Simulation summary

| compound | space group | case | measured | method | remark | result |
|---|---|---|---|---|---|---|
| Pd3Pb | Pm-3m | (110) surface | - | r2SCAN meta-GGA | - | work function Φ 4.3 eV |
| cesium thallium fluoride CsTlF₂ | P2₁/c | - | - | HSE06 hybrid DFT | - | theoretical E_g (direct) 4.89 eV |
| lutetium iridium boride LuIr₄B₄ | I4₁/acd | H at an interstitial site (Hᵢ) | - | r2SCAN meta-GGA | - | binding energy of an extra hydrogen atom to the host lattice -0.89 eV; volume change on inserting one H atom 4.5 Å^3; ΔM_tot of the cell on adding one H atom 0.00 μ_B |
| Li3TaO4 | I-43m | - | Li3TaO4 (C2/c): volume = 9.43 Å³/atom (293 K, diffraction) | r2SCAN meta-GGA | - | volume per atom 9 Å^3/atom |
| Cd₂P₃Cl | C2/c | - | band gap = 1.87 eV (powder) | HSE06 hybrid DFT | - | theoretical energy gap 1.9 eV |
| Au/Ir/Pd(111) surface strained by +1.1% | - | - | - | PBE | - | d-band center ε_d -3.73 eV; lowest second-layer exchange energy 0.44 eV; ORR overpotential η_ORR 0.716 V; electrochemical dissolution potential 1.61 V |
| Zn₃S₂Cl₂ | Cm | substitutional Li on the Zn site (LiZn) | - | r2SCAN, against HSE06's band edges | - | donor level below the CBM 3.62 eV; height of the impurity acceptor level above the valence-band edge 0.64 eV; depth ΔE of the deepest defect level from the closer of E_c and E_v 0.64 eV |
| STF-type SiO₂ (320 K, 6 bar) | - | - | - | PBE-D3(BJ) | - | energy with respect to the quartz polymorph 10.8 kJ/mol per T |
| Au₃Ag-covered gold (111) strained by +2% and held at 300 °C under 100 Pa | - | - | - | RPBE | counted from water less hydrogen | energy of oxygen in the adsorbed state 2.27 eV |
| β-NaFeO2-type ZnGeN₂ | - | - | band gap = 3.2 eV (powder, diffuse reflectance at room temperature) | HSE06+D3 | - | theoretical energy gap 3.4 eV |
| defect stannite HgGa₂S₄ | - | - | - | HSE06+D3 | - | net spin moment 0.0 Bohr magnetons per atom |
| Sc-Cu compound ScCu₂ | I4/mmm | - | - | r2SCAN meta-GGA | - | ΔE_f -0.2 eV per atom |
| SrNb₂O₃(PO₄)₂ | R32 | - | - | r2SCAN meta-GGA | - | weighted surface energy γ̄ (Wulff shape) 0.80 J/m^2; flatness of the Wulff polyhedron 1.42; Wulff shape elongation 1; nanoparticle formation energy (size 5 nm) -2.748 eV per atom |
| Nd-Ni-Sn compound NdNiSn₂ | Cmcm | - | - | r2SCAN meta-GGA | - | volume per atom 22 Å^3/atom |
| BaIr2Sn2 | P4/nmm | (001) surface | - | DFT (PBE) | - | surface energy γ 0.8 J/m^2 |
| lithium silver telluride Li₃AgTe₂ | Ia3̄ | - | - | HSE06 hybrid DFT | - | theoretical energy gap 2.6 eV |
| BaPdP | P63/mmc | (10-12) surface | - | r2SCAN meta-GGA | - | surface energy γ 0.7 J/m^2 |
| calcium lanthanum rhodium germanide CaLaRh₂Ge₂ | Pmma | (001) face | - | r2SCAN meta-GGA | - | work function Φ 2.3 eV |
| Ba(BrO₃)Br | R3m | - | - | r2SCAN meta-GGA | - | theoretical energy gap 3.7 eV |
| HfO2: monoclinic HfO2 with 1 Al added, and 1 Hf and 2 O removed, in charge state +1, structure e8f67c | - | - | - | PBEsol | - | relative energy (starting structure = 0) -0.10 eV |
| V2CrB6 | P6/mmm | - | - | DFT (PBEsol) | the magnetic order is undecided | max. atomic moment 0.88 μ_B; saturation magnetization 0.00 T; Fermi-level spin polarization magnitude 0.0 %; energy of the lowest non-ferromagnetic order relative to the ferromagnetic state -2 meV per magnetic atom |
| ZnAlF5 | Cmcm | - | - | r2SCAN meta-GGA | - | ΔE_f -3.3 eV per atom |
| Na-Lu-Au compound Na₂Lu₈Au₉ | I4/mmm | - | - | r2SCAN+rVV10 | - | ΔE_f -0.8 eV per atom |
| cerium nickel silicide Ce₃Ni₄Si₄ | I4/mmm | - | - | r2SCAN meta-GGA | - | max. atomic moment 0.94 μ_B; saturation magnetization 0.15 T; Fermi-level spin polarization magnitude 30 % |